formula  symmetry  system  method  remark  result  observed
TaBe4C3  P63/mmc, No. 194  -  r2SCAN  -  total magnetic moment per atom 0.0 μ_B/atom  -
Mg2Be2TiN4  R-3m, No. 166  -  HSE06  -  calculated E_g (direct) 2.69 eV  -
Ti3Sb  Fm-3m, No. 225  -  PBE  -  cell volume per atom 18 Å³ per atom  Ti3Sb (Pm-3n): volume 17.76 Å³/atom (diffraction)
MgI2  Fd-3m, No. 227  -  r²SCAN+rVV10  -  total magnetic moment per atom 0.0 μ_B/atom  -
Ba3Er4O9  R3, No. 146  -  HSE06  4f moments left out  total magnetic moment per atom 0.0 μ_B/atom  -
MgPtCuIn3  C2, No. 5  -  PBE  -  cell volume per atom 20 Å³ per atom  -
NiIr4  I4/mmm  along: 0 0 1  r2SCAN  -  ideal strength in tension 44.4 GPa; strain at ultimate tensile strength (UTS) 24 %  -
Ba3Cu2ZnAs3  P-62m, No. 189  -  PBE  -  highest magnetic moment on any atom 0.07 μB; net magnetization 0.05 T; Fermi-level spin polarization magnitude 73 %; min(E_non-FM) − E_FM 29 meV per magnetic atom  -